Simulation summary

CoO3Zn2 (Cm, monoclinic) by PBE => net moment 0.0 μB per atom
CGaI (P-3m1, trigonal) by rev-vdW-DF2 => volume 20 Å³ per atom
ordered Sn0.25Si0.25Ge0.5 (P-4m2, tetragonal), +3.6% [001] uniaxial strain, lateral dimensions fixed by PBEsol => lowest optical phonon at the zone centre (negative if imaginary) 45.75 cm⁻¹
LaNaO6Zr2 (I-42m, tetragonal) by mBJ => calculated band gap 4.1 eV
cubic Br3CsSn (Pm-3m, cubic), under 0.5 GPa by PBE => volume 40 Å³ per atom
LiBiGe2O6 (P4/mmm), at 12 GPa by PBE => lowest optical phonon at the zone centre (negative if imaginary) -221.6 cm⁻¹
Cd2Ni2OF6 (Fd-3m) by PBE+U => energy of formation -2.2 eV per atom
GaInSSe, 2D slab, biaxially strained in plane by +1% by PBEsol => calculated smallest direct gap 1.777 eV
ScLuF6 (P2/m) by PBEsol (remark: without LO-TO splitting) => top optical phonon 513 cm⁻¹
Cd2PbTe3 (P3m1, trigonal) by HSE06 => calculated band gap 1.6 eV
ordered Mg0.25Zn0.75Te (Cm, monoclinic) by SevenNet-l3i5+D3(BJ) (machine-learned potential) => volume 30 Å³ per atom
O5Ta2 (I4/mmm, tetragonal), under 6 GPa by PBE => calculated band gap 1.8 eV [observed: O5Ta2 (phase not stated): band gap = 4.0 eV (n-type)]
ilmenite-type NaNbO3, -2% uniaxial strain parallel to [11-20] by PET-OMat-S (machine-learned potential) => volume 13 Å³ per atom [observed: unstrained NaNbO3 (R-3): volume = 12.83 Å³/atom (diffraction)]
Ge3Si7Sn4 (R3m, rhombohedral), under 4.5 GPa by r2SCAN => lattice constant a 4.004 Å, lattice constant c 69.91 Å, density 4.563 g/cm³, mean distance to the nearest neighbour 2.429 Å, shortest distance from Si to its first shell of neighbours 2.327 Å, longest distance from Si to its first shell of neighbours 2.538 Å
C4IrSc3 (Immm, orthorhombic) by r2SCAN => density of states within about 0.2 eV of the Fermi level 0.277 states/eV per atom
LiNa2NbO4 (P-6m2, hexagonal) by SevenNet-l3i5 (machine-learned potential) (remark: without LO-TO splitting) => top optical phonon 763 cm⁻¹
Au2NiSn (Fm-3m, cubic) by PBEsol => density of states within about 0.2 eV of the Fermi level 0.589 states/eV per atom, mean Fermi velocity 5.939 10⁵ m/s
Co6Ge2MgSi4 (P3m1, trigonal), -1% equibiaxial strain in (0001) by r2SCAN => volume 12 Å³ per atom
ordered Zr0.5Ti0.5O2 (Pc, monoclinic), -0.75% uniaxial strain parallel to [100] by PET-MAD-S 1.6+D3(BJ) (machine-learned potential) => energy relative to the unstrained cell 0.489 meV/atom, uniaxial stress, positive in tension -1.919 GPa
CNa (I41/acd, tetragonal) by MACE-MPA-0 (machine-learned potential) => volume 18 Å³ per atom [observed: volume = 18.01 Å³/atom (diffraction)]
Ga3PSb2 (I4/mmm, tetragonal) by r2SCAN+rVV10 (remark: doubtful: it includes the strain energy of another functional's geometry) => energy of formation 0.1 eV per atom
ClFe2P, 2D slab, uniaxial Δa/a0 = +0.5%, with a the shortest lattice vector by PBEsol => calculated band gap 0.0 eV
Nb3S8V3 (Pm, monoclinic), +2.4% equibiaxial strain in (100) by WC => density of states within about 0.4 eV of the Fermi level 0.513 states/eV per atom
rock-salt LaP (Fm-3m) by PBEsol => volume 27 Å³ per atom [observed: volume = 27.34 Å³/atom (diffraction)]
L21 AlMnNi2, -1.5% uniaxial strain parallel to [001] by PBEsol => density 7.115 g/cm³, mean distance to the nearest neighbour 2.472 Å, shortest distance from Al to its first shell of neighbours 2.472 Å, longest distance from Al to its first shell of neighbours 2.472 Å, mean transverse strain 0.687 %
MoS2Se2W (P-6m2, hexagonal) by GFN1-xTB (tight binding) => mean electron mass 0.59 electron masses
As2Se3, 2D slab by PBEsol => electron affinity 4.4 eV
ordered AlP0.2As0.8 (R3m, rhombohedral) by PET-OMat-S (machine-learned potential) (remark: without LO-TO splitting) => top optical phonon 430 cm⁻¹
Li3Al2Bi2 (C2/m), -1% biaxial strain in the (010) plane by PBEsol => density of states within about 0.2 eV of the Fermi level 0.214 states/eV per atom, energy relative to the unstrained cell 1.401 meV/atom, mean in-plane stress, positive in tension -0.921 GPa
NbRe2 (P-3m1, trigonal) by r2SCAN => energy of formation 0.1 eV per atom
AlAs3Ga2 (Imm2, orthorhombic), +1.6% uniaxial strain parallel to [010] by GLLB-SC => calculated smallest direct gap 1.238 eV
HfSi4TiZr2 (Pmm2, orthorhombic) by PBEsol => density of states within about 0.2 eV of the Fermi level 0.420 states/eV per atom